{"compound": "HfMo2", "space_group": "Fd-3m", "method": "DFT-PBEsol", "density [g/cm³]": 11.69, "mean distance to the nearest neighbour [Å]": 2.802, "lattice constant a [Å]": 7.495, "mean distance from the Mo site to its 6 nearest neighbours [Å]": 2.650, "expt.": "a = 7.545 Å (diffraction); HfMo2 (phase not stated): density = 11.5 g/cm³ (approximate)"}
{"compound": "ZrVC2", "space_group": "R-3m, no. 166", "method": "DFT-PBEsol", "density [g/cm³]": 6.488, "mean distance to the nearest neighbour [Å]": 2.162, "lattice constant a [Å]": 3.113, "lattice constant c [Å]": 15.20, "mean distance from the Zr site to its 6 nearest neighbours [Å]": 2.282}